Relaxed structures from a DFT study of Ir on Zn's site in ZnS (F-43m)

They can include metastable forms and reference structures, such as a clean host or a free molecule. Learned potentials proposed many of the starting structures, and made any amorphous part.

A periodic cell (IrS27Zn26, charge -2, net moment 1 μB), relaxed in DD-RSH-CAM:
54
Lattice="-8.0852 0 8.0852 0 8.0852 8.0852 -8.0852 8.0852 0" pbc="T T T"
Zn -5.366 2.701 2.687
Zn -10.707 8.045 2.671
Zn -8.026 10.746 2.782
Zn -5.271 7.975 2.875
S -4.009 4.037 4.05
S -6.731 6.673 4.114
S -9.441 9.426 4.101
Zn -5.331 5.381 5.44
Zn -8.071 8.077 5.413
Zn -2.647 8.066 5.419
Zn -10.765 10.802 5.446
S -6.782 4.103 6.674
S -12.122 9.4 6.697
S -9.442 6.738 6.771
S -3.996 6.724 6.775
S -6.72 9.434 6.761
S -9.419 12.161 6.774
Zn -6.029 2.13 7.644
Ir -7.844 0.526 8.131
Zn -8.075 5.382 8.107
Zn -13.509 5.459 8.059
Zn -10.813 8.108 8.108
Zn -5.357 8.078 8.098
Zn -8.08 10.803 8.102
Zn -10.746 13.499 8.246
S -12.216 12.059 9.292
S -6.728 6.738 9.449
S -9.435 9.44 9.443
S -4.005 9.431 9.44
S -6.719 12.146 9.446
S -9.328 14.945 9.363
S -9.374 3.978 9.452
S -12.089 6.698 9.468
S -14.585 9.439 9.813
Zn -10.879 10.845 10.704
Zn -13.422 13.388 10.719
Zn -8.121 13.562 10.725
Zn -10.714 5.347 10.77
Zn -8.079 8.099 10.793
S -9.401 6.707 12.131
S -6.714 9.444 12.12
S -9.466 12.159 12.051
S -12.118 14.792 12.084
S -12.049 9.448 12.2
S -14.806 12.183 12.203
Zn -8.142 10.81 13.423
Zn -13.445 10.799 13.49
Zn -10.774 13.476 13.465
Zn -13.478 16.103 13.46
Zn -16.105 13.564 13.587
S -9.404 9.417 14.741
S -12.103 12.143 14.862
S -14.848 14.957 14.919
Zn -10.703 10.723 16.126

A periodic cell (IrS27Zn26, charge -3), relaxed in DD-RSH-CAM with forces of up to 0.13 eV/Å left:
54
Lattice="-8.0852 0 8.0852 0 8.0852 8.0852 -8.0852 8.0852 0" pbc="T T T"
Zn -2.277 2.274 0.246
Zn -0.315 2.219 2.073
Zn -5.437 2.753 2.699
S -4.039 4.075 4.034
S -6.757 6.745 4.016
S -9.457 9.425 3.995
Zn -2.878 7.937 5.235
Zn -2.636 2.745 5.356
Zn -5.429 5.407 5.357
Zn -13.464 8.032 5.443
Zn -8.078 8.129 5.357
Zn -7.65 2.167 6.14
S -9.416 6.773 6.724
S -12.062 9.477 6.707
S -6.738 9.464 6.731
S -9.416 12.181 6.737
S -6.629 4.137 6.832
S -4.1 6.698 6.757
Ir -8.274 0.681 8.038
Zn -8.054 5.463 8.101
Zn -10.761 8.117 8.093
Zn -5.382 8.134 8.089
Zn -8.078 10.825 8.094
Zn -10.691 13.597 8.139
Zn -13.326 10.863 8.154
S -9.448 4.178 9.403
S -12.122 6.729 9.39
S -14.571 9.389 9.361
S -6.763 12.201 9.437
S -9.389 14.999 9.393
S -6.715 6.796 9.486
S -4.078 9.422 9.517
S -9.415 9.463 9.463
S -12.007 12.212 9.509
Zn -10.786 5.42 10.746
Zn -13.457 8.054 10.764
Zn -13.528 13.421 10.849
Zn -8.245 13.531 10.764
Zn -10.84 16.062 10.827
Zn -8.077 8.142 10.86
Zn -10.685 10.856 10.916
S -9.426 6.701 12.105
S -12.19 9.47 12.07
S -14.929 12.055 12.059
S -6.686 9.457 12.192
S -9.281 12.094 12.243
S -12.13 14.724 12.218
Zn -13.472 10.912 13.458
Zn -10.745 13.323 13.54
Zn -16.042 13.519 13.478
S -9.802 9.435 14.448
S -12.127 12.088 14.931
S -14.956 15.004 14.886
Zn -13.545 13.556 16.038

A periodic cell (IrS27Zn26, charge +1), relaxed in DD-RSH-CAM:
54
Lattice="-8.0852 0 8.0852 0 8.0852 8.0852 -8.0852 8.0852 0" pbc="T T T"
Zn -5.419 5.457 0.039
Zn -2.694 0.069 2.694
Zn -2.654 5.272 2.657
Zn -8.046 5.457 2.668
Zn -8.035 10.759 2.75
Zn -5.253 7.946 2.835
S -4.04 4.005 4.045
S -6.717 6.689 4.11
S -9.409 9.425 4.069
Zn -2.829 7.955 5.255
Zn -5.392 0.068 5.39
Zn -5.426 5.271 5.433
Zn -10.781 5.418 5.39
Zn -0.041 5.456 5.417
Zn -8.073 8.073 5.419
Zn -10.767 10.784 5.406
Zn -5.408 10.799 5.407
S -4.102 6.694 6.72
S -6.738 9.439 6.741
S -9.42 12.143 6.749
S -6.778 3.915 6.78
S -9.419 6.715 6.752
S -12.104 9.424 6.762
Zn -2.665 5.455 8.045
Zn -2.748 10.762 8.031
Ir -8.083 0.332 8.089
Zn -8.085 5.355 8.085
Zn -10.754 8.072 8.097
Zn -5.415 8.075 8.075
Zn -13.425 10.757 8.138
Zn -8.084 10.784 8.087
S -9.299 15.012 9.3
S -9.39 3.915 9.392
S -6.75 6.717 9.419
S -9.43 9.438 9.431
S -4.064 9.428 9.41
S -6.746 12.145 9.424
S -12.09 12.183 9.433
S -12.063 6.691 9.453
S -14.675 9.272 9.585
Zn -5.391 5.417 10.779
Zn -8.095 8.075 10.753
Zn -10.764 10.799 10.761
Zn -5.401 10.787 10.767
S -9.45 6.695 12.065
S -6.76 9.428 12.104
S -12.128 9.485 12.126
S -9.437 12.186 12.087
S -12.127 14.86 12.127
S -14.822 12.183 12.166
Zn -8.137 10.765 13.418
S -9.578 9.285 14.672
S -12.168 12.184 14.821
S -14.956 15.013 14.955
